Calculated properties

Compound, Space group, System, measured, Theory, Remark, Result
Ca3Ta2O3Se4, "P63, hexagonal", -, -, vdW-DF-cx, "doubtful: the average over energy may be far from the value at the Fermi level itself, and can even change the other way", "near-Fermi-level density of states (DOS, window half-width ≈ 0.4 eV) 0.280 states/eV per atom"
Au7Co, Fm-3m, -, -, SevenNet-l3i5 (machine-learned potential), not the ground state, "aggregate compressional wave velocity VP 3.213 km/s; speed of sound (shear waves, polycrystal) 1.064 km/s; Debye temperature from elastic constants 139.3 K"
In4S2Se3Te, "Pm, monoclinic", P = 1.5 GPa, -, HSE06+D3(BJ), -, calculated minimum direct band gap 0.962 eV; median energy of optical excitations 4.877 eV
Sn2MnTe4, "R-3m, rhombohedral", -, -, rev-vdW-DF2, -, atomic volume 29.9 Å³ per atom
C3H6N8O6, "P-1, triclinic", -, -, rVV10, -, lowest zone-centre optic mode frequency (negative when imaginary) 39.97 1/cm
SnMo3SSe7, "P3m1, trigonal", -, -, SG4, doubtful: it includes the strain energy of another functional's geometry, heat of formation -0.50 eV atom⁻¹
CsRb2Ag3As2, R-3m, -3% biaxial strain in the (0001) plane, -, PET-MAD-S 1.6 (machine-learned potential), -, atomic volume 29.8 Å³ per atom
Zn3STe2, "C222, orthorhombic", P2 ordering, -, PET-OMat-S (machine-learned potential), -, total energy with respect to the C222-ordered phase -0.009 meV per atom
Sc4SiSe2S, "Pmmm, orthorhombic", -, -, OFR2, doubtful: it includes the strain energy of another functional's geometry, total energy with respect to the I4/mmm-ordered phase 15.14 meV per atom
MnPt2Al4, "R-3m, rhombohedral", -, -, DFT-LDA, -, calculated bandgap 0.00 eV
Pt2CuZn, "Fm-3m, cubic", -, -, DFT (PBEsol), -, bulk modulus K 217 GPa
Zn4SeSTe2, "Fmm2, orthorhombic", -, -, HSE06 hybrid DFT, -, atomic volume 25.1 Å³ per atom
Co3NiS6, R-3, -, -, PET-OMat-S (machine-learned potential), -, bulk modulus K 80 GPa
ordered Cd0.8Hg0.2S, "R-3m, rhombohedral", -, -, HSE06 hybrid DFT, -, calculated minimum direct band gap 0.812 eV
W3MoSe6Te2, Pmm2, -, -, rev-vdW-DF2, -, electron effective mass 0.65 m₀
Sr2HgAsSb, "Cmc21, orthorhombic", -0.5% (001) biaxial strain, -, GW (G0W0 from r2SCAN), -, calculated minimum direct band gap 0.450 eV
TaNiB, "Cmcm, orthorhombic", P = 2 GPa, -, r2SCAN meta-GGA, -, lattice parameter along the a axis 3.257 angstrom; b-axis lattice constant 13.18 angstrom; c-axis length 3.046 angstrom; crystallographic density Dx 12.72 g/cc; mean nearest-neighbour (NN) spacing 2.131 angstrom; smallest first-neighbour distance of boron 1.787 angstrom
MnCo4Te6, "R-3, rhombohedral", -, -, DFT-LDA, not the ground state, "near-Fermi-level density of states (DOS, window half-width ≈ 0.4 eV) 0.828 states/eV per atom; spin polarisation near the Fermi level -9.07 %; maximum local spin moment 3.172 Bohr magnetons"
PbNiBiF, P4/nmm, +0.75% uniaxial strain along [001], -, r2SCAN meta-GGA, -, calculated bandgap 0.00 eV
Sr2In2S5, Ima2, -, -, r2SCAN meta-GGA, -, heat of formation -1.49 eV atom⁻¹
Ca2ZrO2Se2, "I4/mmm, tetragonal", -, -, HSE06 hybrid DFT, -, calculated bandgap 2.94 eV
BaClI, C2/m, -, -, vdW-DF2, -, electron effective mass 0.35 m₀
GeAs2 (germanium diarsenide), "Pbam, orthorhombic", -, "a = 10.16, b = 14.76, c = 3.728 Å (on the paper's own axes)", rev-vdW-DF2, -, lattice parameter along the a axis 10.23 angstrom; b-axis lattice constant 14.77 angstrom; c-axis length 3.791 angstrom; crystallographic density Dx 5.157 g/cc; mean nearest-neighbour (NN) spacing 2.485 angstrom
Hf6Zn4CdSi, Cmmm, -, -, HSE06 hybrid DFT, -, "near-Fermi-level density of states (DOS, window half-width ≈ 0.4 eV) 0.600 states/eV per atom"